First-principles data

We ran revPBE+D3(BJ) on ZnF2 (space group Fm-3m) and found that its volume is 10.9 Å³/atom. Experiment gives ZnF2 (P42/mnm) a volume of 11.56 Å³/atom (293 K, diffraction). We ran DFT-LDA on rhombohedral ordered In0.5Ga0.5S0.5Se0.5 (space group R3m, #160) and found that its mean electron mass is 0.11 m_e. When tetragonal ordered Hf0.5Ti0.5Se2 (space group P-4m2, #115) is calculated with MACE-MPA-0 (machine-learned potential) (remark: without LO-TO splitting), the top optical phonon is 217 cm-1. We ran GLLB-SC on trigonal ordered CuIn0.5Al0.5Se2 (space group P-3m1, #164) (uniaxially strained by +0.75% along [11-20]) and found that its calculated band gap is 1.44 eV. When double perovskite barium indium tantalate is calculated with r²SCAN (remark: doubtful), the hole mass (harmonic mean over directions) is 1.387 m_e. When monoclinic ordered Hf0.5Zr0.5VS4 (space group P2/m, #10) (ferromagnetic configuration) is calculated with LDA (VWN), the density of states within about 0.4 eV of the Fermi level is 0.555 states/eV per atom, the spin polarisation near the Fermi level is 40.30 % and the largest spin moment on one atom is 0.769 μB. When Ti2VCN2 (space group C2) (C2 order) is calculated with r²SCAN (remark: doubtful: it includes the strain energy of another functional's geometry), the energy relative to the Immm order is -21.48 meV/atom. We ran GGA-PBEsol on Zr2N (space group P42/mnm) and found that its volume is 15.7 Å³/atom. When monoclinic ordered Sn0.25Si0.75O2 (space group C2, #5) is calculated with HSE06@PBE, the calculated smallest direct gap is 5.418 eV. We ran PET-OMat-S (machine-learned potential) on orthorhombic Al3PSb2 (space group Imm2, #44) and found that its elastic Debye temperature is 331.7 K. We ran MS2 on hexagonal MnAs (manganese arsenide) (space group P63/mmc, #194) (P63/mmc symmetry prior to optimization) and found that its net moment is 1.39 μB/atom. In the lab, it shows a saturation moment per atom of 1.7 μB (hexagonal NiAs-type, single crystal, 0 K, magnetization). When hexagonal AlN (aluminum nitride) (space group P63/mmc, #194) (P63/mmc symmetry prior to optimization) is calculated with rSCAN, the calculated band gap is 0.32 eV. Experiment gives AlN (phase not stated) a band gap of 6.2 eV (extrapolated to 0 K, Varshni fit). When monoclinic Ag2Cu3InSn2 (space group Pm, #6) (under uniaxial strain of +2% in the [010] direction, other dimensions fixed) is calculated with GGA-PBE, the calculated band gap is 0.00 eV. When orthorhombic MnFePtNi (space group Pmmm, #47) (+1.5% (001) biaxial strain, out-of-plane dimension fixed) is calculated with GGA-PBE, the mean distance to the nearest neighbour is 2.653 Å, the shortest distance from Ni to its first shell of neighbours is 2.653 Å and the longest distance from Ni to its first shell of neighbours is 2.696 Å. We ran GGA-PBEsol on tetragonal Sr8Sb4OH2 (space group I4/mmm, #139) and found that its density is 4.756 g/cm³, its mean distance to the nearest neighbour is 2.742 Å, its lattice constant a is 4.878 Å, its lattice constant c is 35.39 Å and its mean distance from the Sr site to its first shell of neighbours is 2.558 Å. When hexagonal ordered PdSe0.5Te0.5 (space group P-6m2, #187) (+2% equibiaxial strain in (11-20)) is calculated with GGA-PBEsol, the density of states within about 0.2 eV of the Fermi level is 0.528 states/eV per atom. We ran WC on HfPbO4 (space group P-4m2) (at 5 GPa) and found that its calculated smallest direct gap is 0.930 eV. We ran GGA-PBEsol on 4H-germanium carbide (initial symmetry P63mc, configuration 2) and found that its longitudinal speed of sound in a polycrystal is 8.112 km/s, its transverse speed of sound in a polycrystal is 5.079 km/s and its elastic Debye temperature is 729.9 K. We ran GW (G0W0@PBE) on PbSrHf2O6 (space group P4mm) and found that its calculated smallest direct gap is 4.208 eV. When hexagonal Ti4GaC2Bi (space group P-6m2, #187) (uniaxially strained by +0.75% along [0001]) is calculated with r²SCAN, the calculated band gap is 0.00 eV. We ran GFN1-xTB (tight binding) on trigonal ordered Ga0.75Al0.25P0.75Sb0.25 (space group P3m1, #156) and found that its elastic constant C44 is 24.67 GPa, its Poisson's ratio (Hill average) is 0.324, its Vickers hardness (empirical estimate) is 4.117 GPa, its longitudinal speed of sound in a polycrystal is 5.115 km/s, its transverse speed of sound in a polycrystal is 2.609 km/s and its elastic Debye temperature is 304.4 K. When rock-salt SnSe (space group Fm-3m) is calculated with HSE, the calculated smallest direct gap is 0.284 eV. Experimentally, SnSe (Pnma) has a smallest direct gap of 1.3 eV. We ran GGA-PBEsol on tetragonal WGeSi (space group I4mm, #107) (+1.5% equibiaxial strain in (100)) and found that its density of states within about 0.2 eV of the Fermi level is 0.208 states/eV per atom, its mean Fermi velocity is 4.681 10⁵ m/s, its energy relative to the unstrained cell is 8.861 meV/atom and its mean in-plane stress, positive in tension is 6.428 GPa. We ran PET-MAD-S 1.6 (machine-learned potential) on tetragonal ordered AgGa0.5Al0.5Te2 (space group I-4, #82) and found that its elastic constant C44 is 22.84 GPa.